DFT results

In experiments on VYO4 (I41/amd) at ambient pressure, the volume is 13.28 Å³/atom (diffraction). r²SCAN predicts that scheelite-type VYO4 (under an applied pressure of 1.5 GPa) has a volume of 11.7 A^3/atom.
MACE-MPA-0 (machine-learned potential) predicts that monoclinic PbZnCdO4 in No. 10 has a volume of 13.4 A^3/atom.
PET-OMAD-S (machine-learned potential) gives cubic Ga4ScY3 in No. 229 a volume of 21.1 A^3/atom.
r²SCAN predicts that orthorhombic AlAg2 in No. 65 (-1% uniaxial deformation along [010]) has a volume of 16.4 A^3/atom.
MEAM (force field) predicts that tetragonal Fe3Cr in No. 123 has a volume of 11.8 A^3/atom.
r²SCAN predicts that tetragonal Sn2CuPd9 in No. 123 (-1% uniaxial deformation along [110]) has a volume of 15.5 A^3/atom.
PET-MAD-S 1.6 (machine-learned potential) gives ZnNbF6 in Fm-3m (-1% biaxial strain in the (001) plane) a volume of 15.6 A^3/atom.
PBEsol predicts that tetragonal AlInB2N4 in No. 121 has a volume of 9.0 A^3/atom.
PET-MAD-S 1.6 (machine-learned potential) predicts that tetragonal SiSn in No. 91 has a volume of 27.0 A^3/atom.
PBEsol predicts that monoclinic Ag2CoLa4 in No. 12 has a volume of 26.6 A^3/atom.
PET-MAD-S 1.6 (machine-learned potential) gives cubic CdCu7 in No. 225 (under an applied pressure of 5 GPa) a volume of 12.1 A^3/atom.
PET-OMat-S (machine-learned potential) gives Ca2Si3O8 in C2/m (+1% biaxial strain in the (001) plane) a volume of 10.8 A^3/atom.